At the HSE06 level, Li3Hf9Ni3Pd5PtAl3Sn6 (Cm) shows a calculated min. direct gap of 0.79 eV and a calculated band gap including spin-orbit coupling of 0.73 eV.
In experiments on MnF2 (Pbcn), the density is 3.99 g/cm³ (orthorhombic high-pressure phase (II), X-ray density, X-ray diffraction). In experiments on MnF2 (rutile, P42/mnm), the band gap is 9.0 eV. According to r2SCANh, MnF2 (Pbcn) has a calculated min. direct gap of 4.43 eV, a ρ<sub>calc</sub> of 4.04 g/cm^3 and an energy above the convex hull of competing phases of -209 meV/atom.
According to HSE06, Y<sub>3</sub>Au<sub>3</sub>Sb<sub>4</sub> (I-43d) has a calculated min. direct gap of 1.10 eV and a calculated band gap including spin-orbit coupling of 0.89 eV.
At the HSE06 level, SrBi<sub>2</sub>O<sub>6</sub> (P-31m) shows a calculated min. direct gap of 2.91 eV.
At the HSE06 level, CoSbSe (P213) shows a calculated min. direct gap of 1.33 eV.
At the HSE06 level, Tl<sub>4</sub>ZrS<sub>4</sub> (P-1) shows a calculated min. direct gap of 2.13 eV.
At the HSE06 level, CaBe<sub>2</sub>As<sub>2</sub> (I4/mmm) shows a calculated min. direct gap of 1.26 eV and a calculated band gap including spin-orbit coupling of 1.13 eV.
At the HSE06 level, CsKBa<sub>4</sub>O<sub>5</sub> (P2/m) shows a calculated min. direct gap of 2.16 eV and a calculated band gap including spin-orbit coupling of 2.12 eV.
According to HSE06, HgZn<sub>11</sub>Ga<sub>4</sub>S<sub>16</sub>Cl<sub>4</sub> (P-4) has a calculated min. direct gap of 2.74 eV and a calculated band gap including spin-orbit coupling of 2.73 eV.
At the HSE06 level, BeZnSi<sub>2</sub>As<sub>4</sub> (I-42m) shows a calculated min. direct gap of 1.34 eV and a calculated band gap including spin-orbit coupling of 1.06 eV.
At the HSE06 level, Gd<sub>4</sub>Fe<sub>3</sub>O<sub>12</sub> (P-1) shows a calculated min. direct gap of 1.74 eV.
According to HSE06, YAl<sub>3</sub>N<sub>4</sub> (Pmc2<sub>1</sub>) has a calculated min. direct gap of 3.91 eV and a calculated band gap including spin-orbit coupling of 3.79 eV.
According to HSE06, CsZr<sub>2</sub>N<sub>3</sub> (I4/mmm) has a calculated min. direct gap of 1.90 eV and a calculated band gap including spin-orbit coupling of 1.85 eV.
At the HSE06 level, BaLaH<sub>2</sub>OF (P4/nmm) shows a calculated min. direct gap of 3.81 eV and a calculated band gap including spin-orbit coupling of 3.45 eV.
According to HSE06, Na<sub>2</sub>Mg<sub>5</sub>Al<sub>18</sub>O<sub>32</sub>F<sub>2</sub> (R3m) has a calculated min. direct gap of 5.60 eV.
At the HSE06+D3 level, KMg<sub>2</sub>BiTe (Pnma) shows a calculated min. direct gap of 1.67 eV and a ρ<sub>calc</sub> of 4.80 g/cm^3.
According to HSE06, AgIrO<sub>2</sub> (R-3m) has a calculated min. direct gap of 2.00 eV and a calculated band gap including spin-orbit coupling of 1.45 eV.
In the lab, La4Ti3O12 (R-3) shows a band gap of 3.95 eV (powder, diffuse reflectance onset). At the HSE06 level, La<sub>4</sub>Ti<sub>3</sub>O<sub>12</sub> (R-3) shows a calculated min. direct gap of 4.65 eV, a ρ<sub>calc</sub> of 6.37 g/cm^3 and an energy above the convex hull of competing phases of 28 meV/atom.
At the HSE06 level, thallium pyrovanadate (P-3m1) shows a calculated min. direct gap of 3.29 eV and a calculated band gap including spin-orbit coupling of 3.02 eV.
According to r2SCAN+rVV10, HgCd<sub>2</sub>F<sub>6</sub> (P-6) has a calculated min. direct gap of 2.73 eV.
At the HSE06 level, MgZn4Te5 (P3m1) shows a calculated min. direct gap of 2.29 eV and a calculated band gap including spin-orbit coupling of 1.98 eV.
According to HSE06, FeHfTe (F-43m) has a calculated min. direct gap of 2.26 eV and a calculated band gap including spin-orbit coupling of 1.79 eV.
According to r2SCANh, CuVO<sub>4</sub> (C2/c) has a calculated min. direct gap of 1.58 eV, a ρ<sub>calc</sub> of 3.99 g/cm^3 and an energy above the convex hull of competing phases of 158 meV/atom.
According to HSE06, Zn<sub>3</sub>BeS<sub>4</sub> (R3m) has a calculated min. direct gap of 3.75 eV, a ρ<sub>calc</sub> of 3.73 g/cm^3 and an energy above the convex hull of competing phases of 45 meV/atom.